{"compound": "PtS2", "space_group": "P-3m1", "system": "nanosheet, 1 monolayer", "method": "PBEsol", "remark": "doubtful: it includes the strain energy of another functional's geometry", "E_f [eV per atom]": -0.40}
{"compound": "3C-SiC(110) slab", "space_group": "F-43m", "system": "10.8 Å thick hydrogen-passivated film", "method": "PBE", "electron affinity χ [eV]": 3.29}
{"compound": "W4Mo", "space_group": "Fmmm", "method": "PBEsol", "cell volume per atom [Å3/atom]": 15.6}
{"compound": "VCrAs2", "space_group": "Pmc21", "system": "P_As defect (next to 2 As, 2 Cr and 4 V), 12.5% P-doped", "method": "PBEsol", "DOS near EF (about ±0.4 eV) [states/eV per atom]": 0.794}
{"compound": "MnFeNi2", "space_group": "I-4m2", "system": "(100) surface, 5.2 Å film", "method": "PBEsol", "remark": "not the ground state", "DOS spin polarization near EF [%]": -35.00, "highest spin magnetic moment among all atomic sites [μ_B]": 3.587}
{"compound": "CaIn2O4", "space_group": "I41/amd", "system": "La_Ca defect, site fraction 1/4", "method": "MACE-MPA-0 (machine-learned potential)", "substitution energy E_sub [eV]": -0.93}
{"compound": "B3NP2", "space_group": "Imm2", "method": "HSE06@PBE", "calculated VBM–CBM gap [eV]": 1.52}
{"compound": "GaAl6", "space_group": "R-3m", "system": "Pb_Al defect (site 2 of 3), site fraction 1/24", "method": "PBE", "remark": "doubtful: it includes the strain energy of another functional's geometry", "substitution energy E_sub [eV]": 1.75}
{"compound": "HfZrO4", "space_group": "P21", "system": "(001) surface, 5.2 Å film", "method": "PBE0@PBE", "calculated VBM–CBM gap [eV]": 5.12}
{"compound": "Si5C2Ge3", "space_group": "I-4m2", "system": "(100) surface, 7.1 Å film", "method": "PET-OMAD-S (machine-learned potential)", "γ_surf [J m-2]": 1.10}
{"compound": "Ge3SSeTe(11-20) slab", "space_group": "P3m1", "system": "4.0 Å thick film", "method": "PBE", "remark": "doubtful: it includes the strain energy of another functional's geometry", "γ_surf [J m-2]": 0.09}
{"compound": "SiO2", "space_group": "P1", "system": "V_O⁰ defect (site 4 of 8), supercell size: 24 atoms, chemical potential limit: O-rich", "method": "PBEsol", "formation energy [eV]": 5.63}
{"compound": "Si3C2Ge", "space_group": "I-4m2", "method": "PBE", "remark": "doubtful: it includes the strain energy of another functional's geometry", "E_f [eV per atom]": 0.18}
{"compound": "Tl3AsSe3", "space_group": "R3m", "lab value": "volume 28.50 Å³/atom (diffraction)", "method": "PET-MAD-S 1.6 (machine-learned potential)", "cell volume per atom [Å3/atom]": 30.5}
{"compound": "Ag2Cr3S6Te", "space_group": "P-62m", "method": "rev-vdW-DF2", "DOS near EF (about ±0.4 eV) [states/eV per atom]": 0.482, "DOS spin polarization near EF [%]": 69.31, "highest spin magnetic moment among all atomic sites [μ_B]": 0.714}
{"compound": "orthorhombic PtSi(100) slab", "space_group": "Pnma", "system": "16.8 Å thick film", "method": "PET-OMAD-S (machine-learned potential)", "γ_surf [J m-2]": 1.62}
{"compound": "Zn6Ga2AlBN8", "space_group": "P1", "method": "PBEsol", "me* [mₑ]": 0.25}
{"compound": "lautite (CuAsS)", "space_group": "Pnma", "system": "neutral As vacancy, 24-atom cell", "method": "PBEsol", "average outward relaxation of the first-neighbor shell around the defect [Å]": -0.037, "maximum host-atom displacement [Å]": 0.484}
{"compound": "fluorite-type SrCl2(110) slab", "system": "12.2 Å thick film", "method": "PBE", "remark": "doubtful: it includes the strain energy of another functional's geometry", "γ_surf [J m-2]": 0.26}
{"compound": "Y2HfO5", "space_group": "Cmcm", "method": "SevenNet-0 (machine-learned potential)", "cell volume per atom [Å3/atom]": 15.8}
{"compound": "CsCl-type CoSi", "space_group": "Pm-3m", "method": "PBEsol", "cell volume per atom [Å3/atom]": 10.5}
{"compound": "HfZr3O8", "space_group": "P-4m2", "system": "Nb substituting for Zr (site 2 of 2), 1 in 12", "method": "PBE", "substitution energy E_sub [eV]": 3.27}
{"compound": "TaNb2N3", "space_group": "P-6m2", "system": "W_Ta defect, site fraction 1/4", "method": "LDA", "DOS near EF (about ±0.4 eV) [states/eV per atom]": 0.097}
{"compound": "ZrSnO4", "space_group": "Pmma", "method": "PBEsol", "calculated VBM–CBM gap [eV]": 2.95}
{"compound": "SnHf2SiO8", "space_group": "Imm2", "method": "PBEsol", "unit cell dimension a [Å]": 6.641, "b-axis length [Å]": 6.542, "cell parameter along the c axis [Å]": 6.170, "ρ_calc [g/cc]": 7.828, "mean distance to the closest neighbouring atom [Å]": 1.908, "average distance d_avg from Hf to the 6 nearest atoms [Å]": 2.066}
{"compound": "GeSi3O8", "space_group": "P2/m", "method": "SevenNet-l3i5+D3(BJ) (machine-learned potential)", "cell volume per atom [Å3/atom]": 8.3}
{"compound": "Al2O3", "space_group": "P3121", "system": "(0001) surface, 8.3 Å film", "method": "LDA", "ionization potential (IP) [eV]": 7.28}
{"compound": "BiSbSeTe2", "space_group": "R3m", "method": "PBE+D3(BJ)", "cell volume per atom [Å3/atom]": 30.5}
{"compound": "AgInSe2(100) slab", "space_group": "P4/nmm", "system": "3.9 Å thick film", "lab value": "bulk AgInSe2 (I-42d): band gap 1.22 eV (single crystal, 295 K, optical absorption edge)", "method": "PBE+D3(BJ)", "calculated VBM–CBM gap [eV]": 0.00}
{"compound": "ScIn3O6", "space_group": "R3", "method": "PBE0", "calculated VBM–CBM gap [eV]": 4.41}
{"compound": "NbW2CN2(100) slab", "space_group": "C2", "system": "6.1 Å thick film", "method": "PBE", "DOS near EF (about ±0.2 eV) [states/eV per atom]": 0.477}
{"compound": "CsCl-type HfRu(110) slab", "system": "11.4 Å thick film", "method": "PBEsol", "γ_surf [J m-2]": 2.58}